A (110)-cut slab of tungsten disilicide (~9 Å thick, outermost W replaced by Nb) was studied in GGA-PBE, where its work function equals 3.71 eV.
Within GGA-PBE, the (11-20) surface plane of hexagonal AuPt [P-6m2] (film 12.5 angstroms in thickness) is found to have a DOS near EF (about ±0.2 eV) of 0.602 states/eV per atom.
F substituting for O in KTaO3 [Pm-3m] (1 in 21) was studied in GGA-PBE, where its theoretical maximum gap around the Fermi energy equals 2.160 eV and its theoretical HOMO-LUMO gap equals 0.000 eV. Experimentally, undoped KTaO3 (Pm-3m) has a band gap of 3.5 eV (powder, diffuse reflectance).
Within GGA-PBEsol, the (111) surface plane of β-lead fluoride (film 10.2 angstroms in thickness) is found to have an E_vac − E_VBM of 6.58 eV.
Within HSE, orthorhombic ordered In0.5Al0.5P0.5As0.5 [Pmm2] is found to have a theoretical energy band gap of 1.83 eV.
The (11-20) surface of V2MnCoSb2 [R3m] (8.3 Å film) was studied in GGA-PBE (remark: doubtful), where its surface formation energy equals 1.74 J/m².
hexagonal W3Ta2N5 [P-6m2] was studied in GGA-PBE, where its unit-cell edge length a equals 2.908 Å and its unit-cell parameter c equals 14.48 Å.
Ta2AsP [P-6m2] was studied in GGA-PBE, where its DOS near EF (about ±0.4 eV) equals 0.176 states/eV per atom.